With PBE+D3, we obtain for a neutral In vacancy in InGaZnO4 in R3m (28-atom cell) a net spin magnetisation per cell of 3 μ_B and a maximum site-projected spin moment of 0.528 μ_B. With HSE06+D3(BJ)-ATM, we obtain for tetragonal lanthanum oxide chloride (101) (slab thickness = 14.2 Å) an E$_{vac}$ − E$_{CBM}$ of 1.5 eV. Calculations on ordered Hf$_{0.5}$Zr$_{0.5}$O$_2$ (110) in I4$_1$/a (slab thickness = 7.1 Å) with DFT (PBEsol) (remark: doubtful: it includes the strain energy of another functional's geometry) yield a surface energy of 1.2 J m-2. With DFT (PBE), we obtain for Nb2BP in P63/mmc an a of 3.339 Å, a c-axis lattice parameter of 11.72 Å, a ρ of 6.678 g cm⁻³, a mean nearest-neighbour distance of 2.359 Å and a shortest interatomic contact of 2.290 Å. Calculations on the (010) surface of Zr3TiN2 in Amm2 (11.5 Å film) with DFT (PBE) yield a surface energy of 2.1 J m-2. With rev-vdW-DF2, we obtain for a sheet of orthorhombic germanium(II) sulfide in Pnma (2-layer) an E$_{vac}$ − E$_{CBM}$ of 3.7 eV. Experiment gives GeS (Pnma) an electron affinity of 4.11 eV (photoemission ionisation energy minus band gap). Calculations on ordered Cd$_{0.5}$Zn$_{0.5}$Te (11$\bar{2}$0) in P3m1 (slab thickness = 4.5 Å) with DFT (PBE) yield an E$_{vac}$ − E$_{CBM}$ of 3.2 eV. With DFT-LDA, we obtain for orthorhombic nickel monogermanide (001) (slab thickness = 8.6 Å) a work function of 4.6 eV. Calculations on ordered Cd$_{0.5}$Zn$_{0.5}$S (11$\bar{2}$0) in R3m (slab thickness = 8.0 Å) with DFT (PBE) yield a mean nearest-neighbour distance of 2.361 Å, a distance between the top and bottom atomic planes of the slab of 6.660 Å and a shortest interatomic contact of 2.283 Å. With DFT (PBEsol), we obtain for Ni$_3$Te$_2$ in P2$_1$/m a theoretical energy gap of 0.0 eV. Calculations on the (010) surface of FeNiB2 in Pmn21 (15.3 Å film) with DFT (PBE) (remark: doubtful) yield a near-Fermi-level density of states (DOS, window half-width ≈ 0.2 eV) of 0.519 states/eV per atom. With r2SCAN meta-GGA, we obtain for neutral antisite Ti on the Si sublattice (next to 4 Si, 2 Ti and 2 Zr) in ordered Zr$_{0.25}$Ti$_{0.75}$Si$_2$ in Amm2 (36-site supercell, all Δμ = 0 relative to the elemental phases) a formation energy of 1.3 eV.